HISS gives the (010) surface plane of Mg3S2Se in Cc (6.1 Å film) an electron affinity of 2.73 eV.

DFT (PBEsol) gives Cu substituting for Ca in CaSnO3 in R-3 (1 in 8) a calculated largest E_g near the Fermi energy of 2.119 eV and a calculated E_LUMO − E_HOMO of 0.000 eV. In experiments on undoped CaSnO3 (R-3), the band gap is 4.4 eV (powder, optical absorption).